Simulation summary

In the lab, unstrained TaRu (P4/mmm) shows a volume of 15.79 Å³/atom (diffraction). When tetragonal TaRu (+1.5% uniaxial strain along [001]) is calculated with SCAN, the average volume per atom is 15.5 Å3/atom. We ran SCAN on NbWAu₈ intermetallic (space group P4/m) and found that its average volume per atom is 16.8 Å3/atom. We ran r2SCAN meta-GGA on Pb₃CdSe₂Te₂ (space group R3̄m) (on the lattice of Pb3ZnSe2Te2) and found that its electron effective mass m* is 0.16 m_0. We ran GW (G0W0 from PBEsol) on tetragonal GeS2 (space group I-42d) and found that its theoretical direct gap Eg,dir is 3.914 eV. When AgCu₈ intermetallic (space group I4/mmm) is calculated with MACE-MPA-0 (machine-learned potential), the average volume per atom is 12.7 Å3/atom. We ran HSE06+D3 on β-KrF2 (space group P42/mnm) (at 1 GPa) and found that its electron effective mass m* is 1.16 m_0. When HgMg₄S₃Se₂ (space group Imm2) is calculated with r2SCAN meta-GGA, the theoretical direct gap Eg,dir is 2.262 eV. When CaAgZnSi₂ (calcium silver zinc silicide) (space group F222) (I-4m2 order) is calculated with r2SCAN+SOC, the DOS near EF (about ±0.4 eV) is 0.191 states/eV per atom.